beta-Cu2P2O7 (C2/m): calculated and measured properties

Volume. In the lab it is 10.91 Å³/atom (diffraction). Calculations give 10.97 Å³/atom with r²SCAN+U, 11.85 Å³/atom with MACE-MPA-0 (machine-learned potential), 11.6 Å³/atom with SevenNet-l3i5 (machine-learned potential), 11.18 Å³/atom with vdW-DF3-opt2, 11.52 Å³/atom with CHGNet 0.3.0 (machine-learned potential), 11.76 Å³/atom with DFT-PBE, 11.02 Å³/atom with DFT-r2SCAN, 11.08 Å³/atom with DFT-PBEsol and 11.76 Å³/atom with vdW-DF.